Simulation summary

## LaCuOSe (space group P4/nmm), biaxially strained by +2% in the (001) plane, cell otherwise fixed
DFT (PBE) results
theoretical energy gap: 1.32 eV
observed: unstrained LaCuOSe (P4/nmm): band gap = 2.8 eV (powder, diffuse reflectance absorption edge)

## Li2Pt5Zn5 (space group Cmm2), -1% biaxial strain in the (001) plane
DFT (PBE) results
theoretical energy gap: 0.00 eV

## GaIn2BSb4 (space group Pm)
r2SCAN meta-GGA results
theoretical energy gap: 0.00 eV

## BCT-ZnO
HSE06@PBE results
theoretical energy gap: 2.63 eV
observed: ZnO (hexagonal): band gap = 3.2 eV (300 K, direct)